First-principles data

PbRu₂TiO₆ in R3, #146, Bi replacing Pb (Bi_Pb), 1 in 4
functional: HSE06 hybrid DFT
density of states within about 0.4 eV of the Fermi energy: 0.037 states/eV per atom
spin polarization near the Fermi level: -97.13 %
M_tot per cell: 7 μB
largest on-site spin moment: 0.710 μB

MgS₂(112̄0) surface in R3̄m, #166, 5.9 Å film
functional: HSE06@PBE
EA: 3.4 eV

Ga₉NAs₈ in P31m, #157, neutral H interstitial (Hᵢ), 36-atom cell
functional: DFT (PBEsol)
remark: doubtful: the moment doesn't fit the electron count, so bands are partly filled on this k-mesh
M_tot per cell: 0.750 μB
largest on-site spin moment: 0.083 μB

NaSr₃TaO₆ in R3̄c, #167, neutral Na-site vacancy (V_Na), 44-atom cell, from the pure elements
functional: DFT (PBEsol)
defect formation enthalpy ΔHf: 3.3 eV

La₂Ir₄CoAs₃ in P4̄m2, #115, neutral Ir-site vacancy (V_Ir) (site 2 of 3), 30-atom cell
functional: PBEsol+DMFT
largest long-lived d-shell local moment in the paramagnetic state: 1.392 μB
max. d-shell μ_inst: 1.804 μB

ordered Pt₃Ge₁.₅Si₀.₅(010) surface in Amm2, #38, 7.0 Å film
functional: r2SCAN meta-GGA
mean nearest-neighbour distance: 2.445 angstrom
film thickness (nucleus to nucleus): 5.160 angstrom
minimum nearest-neighbour distance: 2.325 angstrom

L21 ZrCo₂Al(110) surface, 4.2 Å film
functional: EAM (force field)
surface formation energy: 1.7 J/m2

VNiGa in P6̄m2, #187
functional: r2SCAN meta-GGA
ΔHf: -0.2 eV per atom

BaPt2As2 in I4/mmm, (100) surface, 8.9 Å film
functional: DFT-LDA
remark: doubtful: it includes the strain energy of another functional's geometry
surface formation energy: 1.2 J/m2

ordered Cd₀.₈Hg₀.₂S₀.₄Se₀.₆ in R3m, #160
functional: r2SCAN meta-GGA
mh* (harmonic average over directions): 0.197 m_e

ordered Ta₀.₅Nb₁.₅C(100) surface in Pmn2₁, #31, 7.7 Å film
functional: r²SCAN+rVV10
workfunction: 3.5 eV

V₂MoMn in P4/mmm, #123, neutral Mo-site vacancy (v_Mo), 32-atom cell
functional: r2SCAN meta-GGA
average outward breathing displacement of the defect's nearest neighbours: -0.073 angstrom
maximum atomic displacement in the host lattice: 0.075 angstrom

ScRuIn in P-62m, (10-10) surface, 10.9 Å film
functional: r2SCAN meta-GGA
density of states within about 0.2 eV of the Fermi energy: 0.663 states/eV per atom

CuIrS₂(112̄0) surface in R3̄m, #166, 14.3 Å film
functional: r²SCAN+SOC
EA: 4.9 eV

Bi₂O₂Se(001) surface in C2/c, #15, 5.7 Å film
functional: HISS
EA: 3.8 eV

HfCoSi₂(001) surface in Cmcm, #63, 7.8 Å film
functional: HSEsol
remark: doubtful
workfunction: 4.5 eV

LaCuAuGe₂ in I4̄m2, #119, neutral Au antisite on the La site (Au_La), 25-atom cell
functional: r²SCAN-L
density of states within about 0.4 eV of the Fermi energy: 0.329 states/eV per atom

Ga2S2Te in Cc, (010) surface, 6.9 Å film
functional: r2SCAN meta-GGA
surface formation energy: 0.5 J/m2

Ru3P2 in P-3m1, neutral Ru-on-P antisite, 30-atom cell
functional: r2SCAN meta-GGA
average outward breathing displacement of the defect's nearest neighbours: 0.089 angstrom
maximum atomic displacement in the host lattice: 0.175 angstrom

AlPS₄ in C2/m, #12
functional: rVV10
lowest optical-branch frequency at the BZ center (negative for an imaginary mode): 78.74 1/cm

ordered In₀.₄Ga₀.₄Al₀.₂N(100) surface in C2, #5, 11.1 Å film
functional: PET-OMat-S (machine-learned potential)
surface formation energy: 2.2 J/m2

W2Mo2S5Te3 in P3m1, neutral S-on-Te antisite (site 2 of 3), 48-atom cell
functional: r²SCAN+rVV10
average outward breathing displacement of the defect's nearest neighbours: -0.054 angstrom
maximum atomic displacement in the host lattice: 0.054 angstrom

LaThPt₄Si₄ in C2/m, #12, Al replacing Si (Al_Si) (site 2 of 2), 1 in 12
functional: DFT (PBEsol)
substitution energy: 0.2 eV

RhCo₂Ag in P3m1, #156, Ni replacing Co (Ni_Co) (next to 9 Co and 3 Rh), 1 in 18
functional: MACE-MPA-0 (machine-learned potential)
substitution energy: 0.1 eV

ZrTaC₂(010) surface in C2/m, #12, 6.4 Å film
functional: DFT (PBEsol)
workfunction: 3.8 eV

WSSe in P6̄m2, #187, N replacing S (N_S), 1 in 8
functional: r²SCAN+D3(BJ)
substitution energy: 1.7 eV

TaAs₂(110) surface in I4/mmm, #139, 9.6 Å film
functional: DFT (PBEsol)
workfunction: 4.3 eV

ordered Hf₁.₅Zr₀.₅N₂O in Amm2, #38
functional: r2SCAN meta-GGA
mixing enthalpy with respect to I4/mmm Zr₂N₂O and I4/mmm Hf₂N₂O: 1.299 meV/atom

EuPtGe in P2₁3, #198
functional: MACE-MPA-0 (machine-learned potential)
atomic volume: 24 Å3/atom
measured: volume = 23.43 Å³/atom (diffraction)

Ca₄FeO₅(100) surface in I4/m, #87, 11.0 Å film
functional: DFT (PBEsol)
density of states within about 0.2 eV of the Fermi energy: 0.380 states/eV per atom
spin polarization near the Fermi level: -99.99 %
largest on-site spin moment: 3.467 μB

Ca2YAu3 in Cmmm, (010) surface, 22.8 Å film
functional: v2-sregTM
density of states within about 0.2 eV of the Fermi energy: 0.655 states/eV per atom

cubic Ti₂C, B replacing C (B_C), 6.25% B
functional: HSE06 hybrid DFT
density of states within about 0.4 eV of the Fermi energy: 0.350 states/eV per atom